rock-salt FeO: calculated and measured properties

Debye temperature
- calculated, r²SCAN+U: 469 K
- calculated, LDA: 547 K
- measured: 493 K (298 K, from elastic constants)
- measured: 494 K (cubic, 298 K, from elastic constants, Fe1-xO, velocity of sound)

C11
- calculated, PET-OMat-S (machine-learned potential): 121.1 GPa
- calculated, LDA: 291 GPa
- calculated, PBEsol: 316 GPa
- calculated, r²SCAN+U: 313 GPa
- measured: 217 GPa (wüstite, single crystal)

Lattice constant a
- calculated, r2SCAN: 4.264 Å
- calculated, PBE: 4.31 Å
- calculated, PBE+U: 3.148 Å
- calculated, PBEsol: 4.249 Å
- calculated, LDA: 2.74 Å
- measured: 4.29 Å (cubic)

Highest zone-center phonon (calculated without LO-TO splitting)
- calculated, PBEsol: 272.8 cm⁻¹
- calculated, MACE-MPA-0 (machine-learned potential): 231.3 cm⁻¹
- measured: 320 cm⁻¹ (rock salt, inelastic neutron scattering)

Cohesive energy
- calculated, r2SCAN: 4.97 eV/atom
- calculated, r²SCAN+rVV10: 5.19 eV/atom
- measured: 933 kJ/mol, or 4.83 eV per atom (internal energy at 298 K, from thermochemical data)

Bulk modulus
- calculated, r²SCAN+U: 159 GPa
- calculated, r²SCAN+U, Reuss's bound, as under hydrostatic pressure: 142 GPa
- calculated, r²SCAN+U, Reuss's bound at 300 K: 137 GPa
- calculated, LDA: 218 GPa
- calculated, PBEsol: 210.6 GPa
- calculated, LDA, Reuss's bound, as under hydrostatic pressure: 206 GPa
- measured: 153 GPa (wüstite, 298 K, isothermal, K' fixed at 4)